First-principles data

When Cd$_{4}$SeTe$_{3}$ (space group Cm) (+1.2% biaxial strain in the (100) plane) is calculated with r2SCAN meta-GGA, the lattice constant a is 16.81 angstrom, the unit cell dimension b is 4.620 angstrom, the unit cell dimension c is 7.983 angstrom, the ρ is 5.546 g/cm³, the mean nearest-neighbour distance is 2.765 angstrom and the d$_{min}$(Te–first shell) is 2.820 angstrom. We ran AM05+U on MgCd$_{2}$O$_{3}$ (space group P3m1) and found that its theoretical E$_{g}$ is 0.32 eV. We ran PET-OMat-S (machine-learned potential) on rutile SnO$_{2}$ (+3% biaxial strain in the (001) plane, other dimensions held) and found that its lowest zone-centre optic mode frequency (negative when imaginary) is 136.6 cm⁻¹. We ran DFT-LDA on Pd (space group Fm-3m) and found that its average DOS within approximately ±0.2 eV of the Fermi level is 2.058 states/eV per atom, its average v$_{F}$ is 3.113 10⁵ m/s, its VRH shear modulus G is 57.30 GPa, its E$_{VRH}$ is 158.6 GPa, its single-crystal elastic constant C11 is 271.7 GPa and its single-crystal elastic constant C12 is 206.1 GPa. In experiments on it, the shear modulus is 44.1 GPa (polycrystal, 293 K), the Young's modulus is 112 GPa (fcc, 298 K), the C11 is 226.2 GPa (280 K) and the C12 is 176 GPa (cubic, single crystal). When GeSiO4 (space group Cmmm) (+3.38% shear strain between [001] and [100]) is calculated with DFT (PBE), the lowest zone-centre optic mode frequency (negative when imaginary) is 177.7 cm⁻¹. We ran DFT-LDA on V$_{2}$CN (space group R$\bar{3}$m) and found that its theoretical E$_{g}$ is 0.00 eV. We ran DFT (PBEsol) on Cd$_{2}$SeTe (space group P3m1) and found that its cell volume per atom is 31.3 A^3/atom. When Co2NiCu2 (space group R3m) (-1.5% biaxial strain in the (0001) plane) is calculated with MACE-MPA-0 (machine-learned potential), the cell volume per atom is 11.1 A^3/atom. We ran DFT-LDA on In$_{2}$GaAlO$_{6}$ (space group R3) and found that its m$_{e}$* is 0.23 m_e. We ran r2SCAN meta-GGA on Ge5Si (space group Imm2) (+1% biaxial strain in the (001) plane) and found that its cell volume per atom is 22.6 A^3/atom. When Li$_{2}$ZrWO$_{6}$ (space group P4/m) is calculated with WC (remark: doubtful), the m$_{e}$* is 0.64 m_e. We ran DFT (PBEsol) on SnSeS (space group Imma) and found that its cell volume per atom is 24.8 A^3/atom. When ZrTi6N7 (space group C2/m) (-1.6% biaxial strain in the (001) plane) is calculated with vdW-DF-cx, the theoretical E$_{g}$ is 0.00 eV. We ran PBE+U on CoFe$_{2}$V$_{2}$O$_{8}$ (space group Cmce) and found that its formation enthalpy is -1.99 eV atom⁻¹. When K$_{2}$TaCl$_{6}$ (space group Fm$\bar{3}$m) (+3% uniaxial strain along [110]) is calculated with PET-MAD-S 1.6 (machine-learned potential), the E(ε) − E(0) is 1.499 meV/atom and the applied uniaxial stress (σ > 0 for tension) is 0.540 GPa. When Pb$_{2}$GaNbO$_{6}$ (space group P4/mmm) is calculated with DFT (PBEsol) (remark: doubtful), the m$_{e}$* is 0.41 m_e. We ran HSE06 hybrid DFT on a two-dimensional crystal of CoCl$_{2}$ and found that its VBM depth below vacuum is 7.80 eV. We ran PET-OMAD-S+D3(BJ) (machine-learned potential) on WMoS$_{2}$Se$_{2}$ (space group P$\bar{6}$m2) (+1% biaxial strain in the (0001) plane, other dimensions held) and found that its E(ε) − E(0) is 3.068 meV/atom and its mean in-plane stress (negative in compression) is 2.744 GPa. When fluorite-type PtAl$_{2}$ is calculated with r2SCAN meta-GGA (remark: without LO-TO splitting), the highest-frequency Γ mode without LO–TO splitting is 298 cm⁻¹. When HfPtS4 (space group P2/m) is calculated with HSE06@PBE, the theoretical E$_{g}$ is 1.30 eV. When TiSnS$_{4}$ (space group I$\bar{4}$) (-3% uniaxial strain along [001]) is calculated with DFT-LDA, the lattice constant a is 5.362 angstrom, the unit cell dimension c is 9.879 angstrom, the ρ is 3.448 g/cm³, the mean nearest-neighbour distance is 2.271 angstrom, the d$_{min}$(S–first shell) is 2.245 angstrom and the longest center-to-vertex distance in the S coordination polyhedron is 2.401 angstrom. We ran DFT (PBEsol) on pre-perovskite PbTiO$_{3}$ (+2.4% biaxial strain in the (001) plane) and found that its cell volume per atom is 15.0 A^3/atom. In experiments on unstrained PbTiO3 (I4/m), the volume is 14.65 Å³/atom (293 K, diffraction). We ran DFT (PBEsol) on TaRhCo$_{2}$ (space group P4/mmm) (-0.75% biaxial strain in the (100) plane) and found that its unit cell dimension c is 3.618 angstrom, its ρ is 13.45 g/cm³, its mean nearest-neighbour distance is 2.579 angstrom, its d$_{min}$(Ta–first shell) is 2.579 angstrom, its longest center-to-vertex distance in the Ta coordination polyhedron is 2.619 angstrom and its ε$_{⊥}$ (normal to the (100) plane) is 0.727 %. We ran MACE-MPA-0 (machine-learned potential) on Pb2SSe (space group P4/mmm) (+2% uniaxial strain along [001]) and found that its lowest zone-centre optic mode frequency (negative when imaginary) is -63.82 cm⁻¹. We ran DFT-LDA on CoNi2Fe (space group I-4m2) and found that its theoretical E$_{g}$ is 0.00 eV. When Sr$_{2}$PbTiO$_{6}$ (space group P4/mmm) is calculated with HSE06 hybrid DFT, the theoretical E$_{g}$ is 2.55 eV. We ran DFT (PBEsol) on Ir3Co (space group Cmmm) and found that its average DOS within approximately ±0.4 eV of the Fermi level is 1.185 states/eV per atom and its max. atomic spin moment m$_{s}$ is 1.301 μB. When Y$_{2}$Co$_{8}$GaAl (space group Cmmm) is calculated with r2SCAN meta-GGA, the net magnetization is 0.99 μB per atom. We ran PW91 on TaP (space group P$\bar{6}$m2) and found that its cell volume per atom is 16.0 A^3/atom. We ran PET-MAD-S 1.6 (machine-learned potential) on Mg2CdZnSe4 (space group Pm) (-2% uniaxial strain along [100]) (remark: without LO-TO splitting) and found that its highest-frequency Γ mode without LO–TO splitting is 297 cm⁻¹. We ran DFT (PBE) on HfZr3Au6In6 (space group I-42m) (-0.8% biaxial strain in the (001) plane) and found that its ε$_{⊥}$ (normal to the (001) plane) is 0.935 %. When VMn$_{2}$Si (space group Fm$\bar{3}$m) is calculated with DFT (PBEsol), the ρ is 7.145 g/cm³, the mean nearest-neighbour distance is 2.425 angstrom, the lattice constant a is 5.600 angstrom and the mean Si-site bond distance (CN = 8) is 2.425 angstrom.